Computed values

Calculations on W3MoAl2C2 (P3m1) with r2SCAN yield a room-temperature resistivity of 27.7 micro-ohm cm.
Calculations on Mo<sub>4</sub>V<sub>2</sub>C<sub>3</sub> (P31m, No. 157) with r2SCAN yield a room-temperature resistivity of 13.2 micro-ohm cm.
With r2SCAN, we obtain for TaWIr<sub>6</sub> (P4/mmm, No. 123) a room-temperature resistivity of 10.7 micro-ohm cm.
Calculations on In (I4/mmm, No. 139) (uniaxially strained by +2% along [001]) with PBEsol yield a room-temperature resistivity of 7.3 micro-ohm cm. As measured, unstrained In (I4/mmm) has a resistivity of 8 μΩ cm (polycrystal, 273 K, handbook value).